{"compound": "LiN", "space_group": "Immm, orthorhombic", "method": "DFT (r2SCAN)", "free path beyond which half of the heat is carried at 300 K by the Boltzmann equation in r2SCAN [nm]": 19.7, "share of the heat-carrying phonons' scattering that is by four-phonon collisions at 300 K by the Boltzmann equation in r2SCAN [%]": 8.1}
{"compound": "ZrSnO4", "space_group": "P2/c", "system": "temperature: 900, bands: hse06, carriers: holes, doping: 19", "method": "perturbation theory (r²SCAN)", "electronic permittivity, as AMSET was given it": 4.4}
{"compound": "rock-salt YN", "space_group": "Fm3̄m, cubic", "method": "DFT (r2SCAN)", "bulk modulus [GPa]": 170}
{"compound": "Mo₃Sb₇", "space_group": "Im3̄m, cubic", "method": "r²SCAN, from the optical spectrum", "plasma energy of the free electrons [eV]": 2.32}
{"compound": "Ti₂TcCo", "space_group": "Fm3̄m, cubic", "method": "DFT (r2SCAN)", "shear modulus [GPa]": 99, "Young's modulus [GPa]": 253}
{"compound": "Pt2Se3", "space_group": "C2/m", "system": "temperature: 300", "method": "DFT (r2SCAN)", "share of the heat-carrying phonons' scattering that is by four-phonon collisions at 300 K by the Boltzmann equation in r2SCAN [%]": 10.2, "free path beyond which half of the heat is carried at 300 K by the Boltzmann equation in r2SCAN [nm]": 8.2}
{"compound": "chalcopyrite MgSiP₂", "method": "DFT (r2SCAN)", "density [g/cm³]": 2.28, "energy above competing phases [meV/atom]": -76, "cohesive energy [eV/atom]": 3.82, "experiment": "density 2.296 g/cm³ (chalcopyrite, X-ray)"}
{"compound": "Zn₂GeO₄", "space_group": "Pnma, orthorhombic", "method": "DFT (r2SCAN)", "volume [Å³/atom]": 13.2, "experiment": "Zn2GeO4 (R-3): volume 13.41 Å³/atom (diffraction)"}
{"compound": "Mg₄TiN₄", "space_group": "P1̄, triclinic", "system": "(101̄) surface plane", "method": "DFT (r2SCAN)", "surface energy [J/m2]": 1.44}
{"compound": "MgMnTi₂O₆", "space_group": "R3, rhombohedral", "method": "r²SCAN+U", "volume [Å³/atom]": 10.6}
{"compound": "HfTa3C4", "space_group": "Pm-3m", "method": "Eliashberg theory (on r²SCAN's linear response, with PBEsol's spin-orbit correction)", "coherence length without defects in r2SCAN, with any correction for spin-orbit coupling [nm]": 77, "product of λ and the phonons' mean square energy in r2SCAN, with any correction for spin-orbit coupling [meV²]": 1200, "logarithmic mean energy of the phonons that couple in r2SCAN, with any correction for spin-orbit coupling [meV]": 20.3}
{"compound": "NaMgBO₃", "space_group": "C2/c, monoclinic", "method": "DFT (r2SCAN)", "computed band gap [eV]": 4.65}